Computed values

| Formula | Space group | System | measured | Theory | Remark | Result |
|---|---|---|---|---|---|---|
| Hf3OTa | Pm-3m | - | - | DFT (LDA) | - | density of states within about 0.2 eV of the Fermi energy 0.571 states/eV per atom |
| Cl2OOs | Immm | - | - | HSE06+D3(BJ) | - | density of states within about 0.2 eV of the Fermi energy 0.172 states/eV per atom; mean Fermi velocity ⟨vF⟩ 10.33 10⁵ m/s |
| HfPt3 | Pm-3m | on the lattice of VPt3 | - | BEEF-vdW | - | density of states within about 0.2 eV of the Fermi energy 0.070 states/eV per atom |
| FeB-type LaSi | - | - | - | DFT-PBEsol | - | density of states within about 0.2 eV of the Fermi energy 0.882 states/eV per atom |
| CsCl-type AlPd | - | +2.4% biaxial strain in the (001) plane | - | DFT-HSE06 | - | density of states within about 0.2 eV of the Fermi energy 0.263 states/eV per atom; mean Fermi velocity ⟨vF⟩ 12.61 10⁵ m/s |
| Co5Ga | Cmmm | - | - | DFT (LDA) | - | density of states within about 0.2 eV of the Fermi energy 1.418 states/eV per atom; spin polarisation near the Fermi level -55.37 %; largest on-site spin moment 1.303 Bohr magnetons |
| CaCrMnP2 | I-4m2 | - | - | BLYP | - | density of states within about 0.2 eV of the Fermi energy 0.573 states/eV per atom; spin polarisation near the Fermi level -2.45 %; largest on-site spin moment 1.637 Bohr magnetons |
| Cu3Ta | Pm-3m | - | - | DFT-r2SCAN | - | density of states within about 0.2 eV of the Fermi energy 1.391 states/eV per atom; mean Fermi velocity ⟨vF⟩ 2.527 10⁵ m/s |
| C2Mo2V | R-3m | - | - | rev-vdW-DF2 | - | density of states within about 0.2 eV of the Fermi energy 0.569 states/eV per atom |
| MoSe4Sn | Cm | - | - | DFT-r2SCAN | - | density of states within about 0.2 eV of the Fermi energy 0.407 states/eV per atom |
| BaAg4Sb2 | R-3m | on the lattice of SrAg4Sb2 | - | DFT-PBEsol | - | density of states within about 0.2 eV of the Fermi energy 0.175 states/eV per atom |
| CGeSn4 | Cm | at 4.5 GPa | - | DFT-r2SCAN | - | density of states within about 0.2 eV of the Fermi energy 0.115 states/eV per atom |
| CuHf2Sb3 | P-4m2 | - | - | DFT-r2SCAN | - | density of states within about 0.2 eV of the Fermi energy 0.482 states/eV per atom |
| TaZnGe2 | P4/nmm | - | - | r2SCAN+SOC | - | density of states within about 0.2 eV of the Fermi energy 0.425 states/eV per atom |
| As4CoNiW2 | P-3m1 | - | - | rMS-RPBEl | - | density of states within about 0.2 eV of the Fermi energy 0.342 states/eV per atom |
| Fe7Mn | Fm-3m | - | - | DFT-r2SCAN | doubtful: two programs disagree under PBEsol | density of states within about 0.2 eV of the Fermi energy 0.739 states/eV per atom; spin polarisation near the Fermi level -62.95 % |
| In3Pd2 | P-3m1 | -2.4% biaxial strain in the (0001) plane, other dimensions held | - | DFT-PBEsol | - | density of states within about 0.2 eV of the Fermi energy 0.271 states/eV per atom |
| Al5Sn | Cmmm | - | - | DFT (LDA) | - | density of states within about 0.2 eV of the Fermi energy 0.401 states/eV per atom |
| Mo | - | +3% uniaxial strain along [001] | Mo (Im-3m): product of resistivity and mean free path = 7.7 10⁻¹⁶ Ω m² (film, 295 K, by Fuchs' model, Fuchs-Sondheimer fit of resistivity against thickness); unstrained Mo (Im-3m): plasma energy = 7.46 eV (Drude fit by eye to infrared optical constants), plasma energy = 5.78 eV (from infrared Drude fit, optical), plasma energy = 7.5 eV | DFT (LDA) | - | density of states within about 0.2 eV of the Fermi energy 0.662 states/eV per atom; mean Fermi velocity ⟨vF⟩ 7.585 10⁵ m/s; orientationally averaged unscreened plasma frequency 8.490 eV; basal-plane Drude plasma energy ħω_p 8.523 eV; ωp ∥ c 8.423 eV; ρ0λ averaged over transport directions 6.088 10⁻¹⁶ Ω m² |
| Sn2S2SeTe | P3m1 | -1% uniaxial strain along [1-100] | - | vdW-DF-cx | - | density of states within about 0.2 eV of the Fermi energy 0.249 states/eV per atom; strain energy 0.551 meV atom⁻¹; uniaxial stress (+ tensile, − compressive) -0.639 GPa |
| CuMoPtTa | Pmmm | - | - | r2SCAN+SOC | - | density of states within about 0.2 eV of the Fermi energy 0.859 states/eV per atom; mean Fermi velocity ⟨vF⟩ 3.827 10⁵ m/s |
| MoTa2W2 | I4mm | +1% uniaxial strain along [100] | - | r2SCAN+SOC | - | density of states within about 0.2 eV of the Fermi energy 0.482 states/eV per atom |
| AgAuIn2 | Amm2 | - | - | rev-vdW-DF2 | - | density of states within about 0.2 eV of the Fermi energy 0.308 states/eV per atom |
| AsB4N3 | P3m1 | - | - | BLYP | - | density of states within about 0.2 eV of the Fermi energy 0.122 states/eV per atom |
| AlOTi2 | P63/mmc | - | - | DFT (LDA) | - | density of states within about 0.2 eV of the Fermi energy 0.664 states/eV per atom |
| NbS3SeSn | P3m1 | - | - | MS-PBEl | - | density of states within about 0.2 eV of the Fermi energy 0.399 states/eV per atom |
| ZrMo3CN3 | Amm2 | on the lattice of ZrNb3CN3 | - | DFT-HSE06 | - | density of states within about 0.2 eV of the Fermi energy 0.417 states/eV per atom |
| RhPt3 | P4/mmm | - | - | DFT-r2SCAN | - | density of states within about 0.2 eV of the Fermi energy 1.834 states/eV per atom; orientationally averaged unscreened plasma frequency 7.534 eV; basal-plane Drude plasma energy ħω_p 7.803 eV; ωp ∥ c 6.965 eV; ρ0λ averaged over transport directions 3.960 10⁻¹⁶ Ω m²; resistivity–mean free path product in the basal plane 3.717 10⁻¹⁶ Ω m² |
| Sc2RuGa | P4/mmm | at 1.5 GPa | - | DFT-PBEsol | - | density of states within about 0.2 eV of the Fermi energy 0.406 states/eV per atom; mean Fermi velocity ⟨vF⟩ 5.105 10⁵ m/s |
| Al4Ni2TaTi | Pmm2 | -2% uniaxial strain along [001] | - | optPBE-vdW | - | density of states within about 0.2 eV of the Fermi energy 0.782 states/eV per atom; strain energy 3.357 meV atom⁻¹; uniaxial stress (+ tensile, − compressive) -3.361 GPa |
| Au2In2Pd | P-3m1 | - | - | DFT-HSE06 | - | density of states within about 0.2 eV of the Fermi energy 0.306 states/eV per atom |
| Co3Si | P63/mmc | - | - | rVV10 | - | density of states within about 0.2 eV of the Fermi energy 1.162 states/eV per atom |